formula & space group & method & result & experimental value \\
\hline
CaGe2NiRh & No. 119 & r²SCAN & per-atom electron population of the occupied Ge(4p) states 3.2; Ge 4p-band center vs. EF (occupied states) -3.56 eV & - \\
C17H12MnNO4 & No. 2 & HSE & calculated minimum vertical gap between the valence and conduction bands 3.35 eV; calculated Eg^SOC 3.34 eV & - \\
GaPd8Te2 & No. 12 & r²SCAN & absorptive part of the interband relative permittivity at 0.5 eV 81; absorptive part of the interband relative permittivity at 0.75 eV 46; absorptive part of the interband relative permittivity at 1 eV 34; absorptive part of the interband relative permittivity at 1.25 eV 27; absorptive part of the interband relative permittivity at 1.5 eV 21; absorptive part of the interband relative permittivity at 2 eV 17 & - \\
Cu3ZnZr & No. 11 & r²SCAN & Re(ε) at 633 nm -5.4; ε″(633 nm) 18 & - \\
F6FeLi2 & No. 136 & r2SCAN+U & energy offset ΔE to the next same-spin valence band 0.00 eV & - \\
I2Na2Rb2S & No. 139 & r2SCAN+rVV10 & Rb-site Vzz -5.20 ×10²¹ V/m²; EFG asymmetry parameter η at the Rb site 0.00; absolute value of the nuclear quadrupole coupling constant of rubidium 16.8 MHz; highest pure quadrupole resonance frequency of rubidium 8.39 MHz; Na-site Vzz -3.40 ×10²¹ V/m²; EFG asymmetry parameter η at the Na site 0.00 & - \\
GaPd3Sc4 & No. 166 & r²SCAN & hyperbolic bandwidth 0.00 eV; average interband ε₂ between 800 and 2500 nm 31 & - \\
La2AlCrO6 & C2/m & HSE & calculated minimum vertical gap between the valence and conduction bands 4.77 eV & - \\
BaFeO8S2 & No. 2 & r2SCAN+U & conduction-band effective mass 26.00 m_e & - \\
BaHoLiS3 & No. 63 & r²SCAN & electron effective mass along a 0.31 m_e; electron effective mass along b 0.59 m_e; c-axis electron effective mass 0.81 m_e & - \\
Ca2Fe2Si5O14(OH) & P-1 & r2SCAN+U & cell volume per atom 11 Å³ per atom & volume 11.68 Å³/atom (diffraction) \\
GeLi3NaO4 & No. 88 & r²SCAN & absolute value of the nuclear quadrupole coupling constant of germanium 12.8 MHz; highest pure quadrupole resonance frequency of germanium 2.10 MHz & - \\